Computed values

## CaMn2As2 in P-3m1
TM results
remark: not the ground state
computed E_gap: 0.00 eV

## chalcopyrite BeGeN2, under biaxial strain of +1.6% in the (100) plane, other dimensions fixed
DSH results
computed E_gap: 4.90 eV
measured: unstrained BeGeN2 (Pmc21): band gap = 4.9 eV (powder, diffuse reflectance)

## MgCd2WO6 in R3, +3% shear strain between [0001] and [11-20]
DD-r²SCANH+SOC results
computed E_gap: 4.59 eV

## NaScCdCl6 in P3
DD-RSH-CAM results
computed E_gap: 5.50 eV